Calculated properties

Formula, Symmetry, System, Functional, Remark, Atomic volume [A^3/atom], observed
orthorhombic Sn2S3Se, "Imm2, #44", -2.4% uniaxial strain along [100], PET-OMAD-S (machine-learned potential), -, 23.3, -
monoclinic Ta5NbC2N4, "Cm, #8", -1.5% uniaxial strain along [001], r2SCAN meta-GGA, -, 11.6, -
hexagonal LuOs3B2, "P6/mmm, #191", -0.8% biaxial strain in the (10-10) plane, DFT (PBEsol), -, 12.8, unstrained LuOs3B2 (P6/mmm): volume = 13.16 Å³/atom (diffraction)
rhombohedral Mg4MnO5, "R-3m, #166", +1.6% uniaxial strain along [0001], DFT (PBE), -, 10.0, -
monoclinic Cd2Zn6S7Se, "Cm, #8", -, PET-OMAD-S (machine-learned potential), -, 20.9, -
Pb2ZrTiO6, P4/mmm, -, MACE-MPA-0 (machine-learned potential), -, 13.7, -
orthorhombic In2AlSb2As, "Imm2, #44", -, r2SCAN meta-GGA, -, 30.7, -
In5Ga3O12, P1, +2% biaxial strain in the (001) plane, PET-OMAD-S (machine-learned potential), -, 11.4, -
monoclinic DyTaO4, "P2/c, #13", -, CHGNet 0.3.0 (machine-learned potential), not the ground state, 12.6, volume = 12.36 Å³/atom (diffraction)
rhombohedral LaTaO2S2, "R-3m, #166", -, SevenNet-0 (machine-learned potential), -, 16.7, -
tetragonal GeSb2Se4, "I-4m2, #119", -, PET-MAD-S 1.6 (machine-learned potential), -, 26.3, -
monoclinic YIn2AlN4, "P2/m, #10", -, r²SCAN+rVV10, -, 12.1, -
sphalerite ZnTe, -, -0.5% biaxial strain in the (001) plane, PET-MAD-S 1.6 (machine-learned potential), -, 28.4, unstrained ZnTe (F-43m): volume = 28.08 Å³/atom (diffraction)
tetragonal CdF2, "P4_2/mnm, #136", -, DFT (PBEsol), -, 15.4, CdF2 (Fm-3m): volume = 13.03 Å³/atom (diffraction)
antiperovskite Na3OI, -, -2.4% biaxial strain in the (001) plane, DFT (PBE), -, 20.6, -
orthorhombic GeSi3C3Sn, "Pmm2, #25", +1.5% uniaxial strain along [100], GFN1-xTB (tight binding), -, 13.8, -
orthorhombic TiSi, "Cmmm, #65", -0.8% uniaxial strain along [001], DFT (PBE), -, 14.6, -
MgZn2O3, C2/m, +0.75% biaxial strain in the (001) plane, DFT (PBEsol), -, 9.7, -
B4N3Sb, Imm2, -, PBE+D3(BJ), -, 13.3, -
Ga5InN6, P3m1, -, GFN1-xTB (tight binding), -, 13.6, -
tetragonal Zr2SnSiO8, "I-4m2, #119", +1% biaxial strain in the (001) plane, DFT (PBE), -, 12.6, -
rhombohedral Ta3Nb2C5, "R-3m, #166", +1% biaxial strain in the (0001) plane, r2SCAN meta-GGA, -, 11.4, -
tetragonal MoW, "P4/mmm, #123", -, DFT (PBE), -, 16.3, -
Zn4S3Te, Cm, at 4 GPa, DFT (PBE), -, 21.1, -
monoclinic Sn5Ge3C2, "Cm, #8", -, DFT (PBEsol), -, 23.2, -
hexagonal NbMo2N3, "P-6m2, #187", -0.5% biaxial strain in the (10-10) plane, DFT (PBEsol), -, 10.0, -
LuYNi2In, Amm2, -, MACE-MPA-0 (machine-learned potential), -, 20.1, -
rhombohedral Zr2FePt3, "R-3m, #166", -, optB86b-vdW, doubtful, 16.5, -
Ni2In-type Mn2Sn, -, -, DFT (PBE), doubtful, 16.0, volume = 15.48 Å³/atom (diffraction)
orthorhombic FeB, "Pnma, #62", +0.5% uniaxial strain along [001], MACE-MPA-0 (machine-learned potential), -, 7.8, "unstrained FeB (Pnma): volume = 8.23 Å³/atom (300 K, diffraction)"
hexagonal YCr2Ga3, "P6/mmm, #191", -, DFT (PBE), -, 17.9, -
cubic ZrC, -, -, DFT (PBEsol), -, 12.7, "volume = 12.98 Å³/atom (298 K, diffraction)"